* ZrGeO4 (space group I41/a), +4.5% biaxial strain in the (001) plane, other dimensions held: GGA-PBEsol (remark: without LO-TO splitting) highest Γ-point phonon frequency 671 cm-1; vs expt.: unstrained ZrGeO4 (I41/a): highest zone-centre phonon 802 cm⁻¹ (powder, Raman spectroscopy)
* SrNi2Si (space group R-3m, #166): HSE12 calculated E_g 0.0 eV
* Hg2Tl4ClF3 (space group C222): r²SCAN (remark: doubtful: the cell and its end members may not have kept one structure) mixing enthalpy with respect to I4/mmm HgTl2F2 and I4/mmm HgTl2Cl2 36.70 meV atom⁻¹
* In6N3PAs2 (space group P31m, #157), under 2 GPa pressure: OFR2 density of states within about 0.4 eV of the Fermi energy 0.140 states/eV per atom
* Ni5AsTe2 (space group I4/mmm, #139): r2SCAN+rVV10 heat of formation -0.2 eV/atom
* AuAlSe2 (space group P42/m): LDA CBM effective mass 0.39 mₑ
* hcp Rb (space group P63/mmc): GGA-PBEsol (remark: without LO-TO splitting) highest Γ-point phonon frequency 50 cm-1
* Mg2CdZn2Te5 (space group R3m): GGA-PBEsol (remark: without LO-TO splitting) highest Γ-point phonon frequency 283 cm-1